PBE+D3 gives I1 In1 (Cmcm) a computed band gap of 1.10 eV. revPBE gives double perovskite Ba2CoWO6 a computed band gap of 0.26 eV. Experiment gives Ba2CoWO6 (Fm-3m) a band gap of 2.46 eV (powder, diffuse reflectance).